Computed values

At the DFT-LDA level, a nanosheet of GeS2Sn shows a computed lowest direct band-gap energy E_dir of 1.410 eV.
According to DFT-LDA, HfO6PbSrTi (Pmmm, No. 47) (-1.5% biaxial strain in the (001) plane) has a computed lowest direct band-gap energy E_dir of 2.403 eV.
At the HSE06+D3(BJ) level, a nanosheet of ZIS (-1.2% biaxial strain in its plane) shows a computed lowest direct band-gap energy E_dir of 0.153 eV.
At the r²SCAN level, Al2AsSb (Pmm2, No. 25) shows a computed lowest direct band-gap energy E_dir of 1.306 eV.
According to GGA-PBEsol, GeN2OSi (P2_1, No. 4) (-2.4% biaxial strain in the (001) plane) has a computed lowest direct band-gap energy E_dir of 4.070 eV.
At the HSE06@PBE level, AgCl6InRb2 double perovskite (Fm-3m, No. 225) (-1.5% biaxial strain in the (001) plane) shows a computed lowest direct band-gap energy E_dir of 2.216 eV.
According to r2SCAN+SOC, wurtzite magnesium telluride (P6_3mc, No. 186) (+3% biaxial strain in the (10-10) plane, other dimensions held) has a computed lowest direct band-gap energy E_dir of 2.460 eV. Measurements on unstrained MgTe (β, wurtzite, P63mc) find a band gap of 3.49 eV (direct).
According to HSE06@PBE, N8PbSi5 (R-3m, No. 166) has a computed lowest direct band-gap energy E_dir of 2.315 eV.
At the GLLB-SC level, MgCdTe2 (P-4m2) (-1.2% uniaxial strain along [001]) shows a computed lowest direct band-gap energy E_dir of 2.703 eV.
According to mBJ, GeHfO4 (Cmmm, No. 65) has a computed lowest direct band-gap energy E_dir of 3.287 eV.
According to PBE+U+D3(BJ)-ATM, alpha-vanadium(V) oxide has a computed lowest direct band-gap energy E_dir of 2.613 eV. Measurements on V2O5 (Pmmn) find a smallest direct gap of 2.3 eV (powder, diffuse reflectance).
At the GGA-PBE level, HfMoNa2O6 (R3, No. 146) (+1.5% uniaxial strain along [1-100], other dimensions held) shows a computed lowest direct band-gap energy E_dir of 1.709 eV.
At the PBE0@PBE level, LiCaHGeO4 (P21) (on the lattice of LiCaHSiO4) shows a computed lowest direct band-gap energy E_dir of 7.051 eV.
At the GW (G0W0 from PBE) level, HfO8Ti3 (P-42m, No. 111) (on the lattice of HfZr3O8) shows a computed lowest direct band-gap energy E_dir of 3.328 eV.
According to GGA-PBE, GaN4Sc3 (Pmmm, No. 47) has a computed lowest direct band-gap energy E_dir of 0.491 eV.
At the HSE06@PBE level, AlGe2O6Ta (Fm-3m, No. 225) shows a computed lowest direct band-gap energy E_dir of 3.186 eV.